Computed values

With MACE-MPA-0 (machine-learned potential), we obtain for Al2InN6Sc3 (C2/m, no. 12) an isotropic shear modulus μ (Hill approximation) of 127.2 GPa, an aggregate Young's modulus Y (VRH) of 317.4 GPa, a maximum zone-centre phonon frequency ω_max of the modelled cell of 632.8 1/cm, an alloy formation enthalpy from the C2/m parent compounds ScInN2 and ScAlN2 of 26.62 meV per atom, a Poisson's ratio (Voigt–Reuss–Hill average) of 0.248 and a polycrystalline longitudinal sound velocity of 8.712 km/s. Calculations on the (100) surface plane of Al4As2GaP3 (Imm2, no. 44) (slab thickness = 5.9 Å) with PET-OMAD-S (machine-learned potential) yield a surface energy per unit area of 0.92 J m-2. Calculations on the (010) surface plane of S3Sb4Te3 (C2/m, no. 12) (slab thickness = 6.1 Å) with revPBE (remark: doubtful: so small a gap may close between the k-points) yield a calculated band gap of 0.03 eV. With GGA-PBE, we obtain for Cd substituting for In in Heusler ScCu2In (Fm-3m) (1 in 8) a density of states within about 0.4 eV of the Fermi energy of 0.405 states/eV per atom. Calculations on the (110) surface plane of gamma-AlTi (slab thickness = 12.0 Å) with GGA-PBE yield a workfunction of 4.06 eV. With PBE+D3(BJ), we obtain for P substituting for Se (next to 3 Pt) in SnPtSe4 (P-3m1) (1 in 16) a density of states within about 0.4 eV of the Fermi energy of 0.254 states/eV per atom. Calculations on a neutral Ni interstitial in RbNiCl3 (P63/mmc) (30-atom cell, from the pure elements) with GGA-PBEsol (remark: doubtful: it includes the strain energy of another functional's geometry) yield a defect formation enthalpy ΔHf of 2.11 eV. With LDA, we obtain for the (110) surface plane of Mg2SSe (P4/mmm, no. 123) (slab thickness = 5.3 Å) an E_vac − E_VBM of 5.80 eV. With r²SCAN, we obtain for a substitutional C impurity at the Ge site (site 4 of 4) in Ge2Si5 (Imm2, no. 44) (1-in-8 replacement) a substitutional energy of 1.30 eV. Calculations on the (11-20) surface plane of F4InNa (R-3m, no. 166) (slab thickness = 5.8 Å) with LDA yield an EA of 4.98 eV. With RPBE, we obtain for Li2NaPb (Fm-3m, no. 225) (remark: doubtful) a density of states within about 0.4 eV of the Fermi energy of 0.398 states/eV per atom. With BLYP, we obtain for the (110) surface plane of CoFe2Ni (P4/mmm, no. 123) (slab thickness = 8.1 Å) a workfunction of 4.20 eV. Calculations on Cs2F6Sn (P-3m1, no. 164) with HSE06@PBE yield a calculated band gap of 7.65 eV. With r²SCAN, we obtain for the (100) surface plane of HfO4Ti (C2/m, no. 12) (slab thickness = 10.0 Å) (remark: doubtful: it includes the strain energy of another functional's geometry) a surface energy per unit area of 1.37 J m-2. With PBE+D3(BJ), we obtain for the (110) surface plane of thortveitite-type As2Mg2O7 (C2/m, no. 12) (slab thickness = 10.3 Å) (remark: doubtful: the cells may differ in a second way, such as a distortion that only some of them made, so their differences needn't come from the stated change) an E_vac − E_VBM of 7.66 eV. Calculations on neutral antisite Bi on the Sn sublattice in BiCu2Sn (P-6m2, no. 187) (supercell size: 32 atoms) with GGA-PBE yield a density of states within about 0.4 eV of the Fermi energy of 0.357 states/eV per atom. With GGA-PBEsol, we obtain for the (100) surface plane of GeN4SiSn (P2_1/m, no. 11) (slab thickness = 14.2 Å) a mean distance to the closest neighbouring atom of 1.802 Å, a height difference between the highest and lowest nuclei in the film of 12.10 Å and a shortest nearest-neighbor distance of 1.684 Å. Calculations on the (0001) surface plane of rhombohedral Sb (slab thickness = 7.4 Å) with GGA-PBEsol yield a mean distance to the closest neighbouring atom of 2.911 Å, a height difference between the highest and lowest nuclei in the film of 5.213 Å and a shortest nearest-neighbor distance of 2.911 Å. Calculations on As2K2Sn (C2/c, no. 15) with r²SCAN yield a calculated width of the largest electronic gap close to EF of 1.316 eV and a calculated occupied-unoccupied gap of 1.316 eV. With revPBE+D3(BJ), we obtain for the (010) surface of CuInSSe (Cc) (8.1 Å film) (remark: doubtful: it includes the strain energy of another functional's geometry) a surface energy per unit area of 0.73 J m-2. With GGA-PBE, we obtain for the (100) surface of PdNiAlBi (Pmn21) (6.3 Å film) a workfunction of 4.43 eV. With HSEsol, we obtain for S2Se2VW (P3m1, no. 156) a highest spin magnetic moment among all atomic sites of 1.023 Bohr magnetons. Calculations on BiNaSSe (R3m, no. 160) with r2SCAN+D4 (remark: doubtful: it includes the strain energy of another functional's geometry) yield a formation enthalpy of -0.90 eV/atom. With r2SCAN+D3(BJ), we obtain for BNa3Se3 (C2/c, no. 15) a formation enthalpy of -0.98 eV/atom. With MACE-MPA-0 (machine-learned potential), we obtain for the (101) surface plane of defect stannite Ga2S4Zn (slab thickness = 18.6 Å) a surface energy per unit area of 0.45 J m-2. With GGA-PBEsol, we obtain for As4CsF13 (I-4, no. 82) an a of 9.571 Å and a unit-cell parameter c of 6.692 Å. Measurements on As4CsF13 (I-4) find a = 9.568, c = 6.726 Å (200 K, diffraction). Calculations on an ultrathin sheet of orthorhombic GeS (layer count 3) with LDA yield an E_vac − E_VBM of 4.87 eV. In the lab, GeS (orthorhombic layered, Pnma) shows an ionisation energy of 5.74 eV (XPS). Calculations on an ultrathin sheet of SSb2SeTe (R3m, no. 160) (1-layer) with PBE+D3(BJ) yield a mean distance to the closest neighbouring atom of 2.824 Å, a z_max − z_min of the atomic positions of 7.062 Å and an a of 4.044 Å. Calculations on the (10-10) surface plane of Al5GaN6 (P31m, no. 157) (slab thickness = 4.7 Å) with GGA-PBEsol yield an E_vac − E_VBM of 5.46 eV. Calculations on Cd2Cl6Zn (C2/m, no. 12) with PBE+D3(BJ) yield an a of 11.93 Å, a b-axis length of 3.746 Å, a unit-cell parameter c of 10.45 Å, a calculated density of 3.888 g/cm^3, a mean distance to the closest neighbouring atom of 2.550 Å and a lattice angle β of the conventional cell of 113.1 deg. With LDA, we obtain for the (10-10) surface plane of Pb3SeTe2 (P-3m1, no. 164) (slab thickness = 11.6 Å) an E_vac − E_VBM of 4.74 eV. Calculations on GeSeSnTe (P1, no. 1) with HSE06 (remark: doubtful: it includes the strain energy of another functional's geometry) yield an alloy formation enthalpy from the Pm parent compounds SnGeTe2 and SnGeSe2 of 12.45 meV per atom.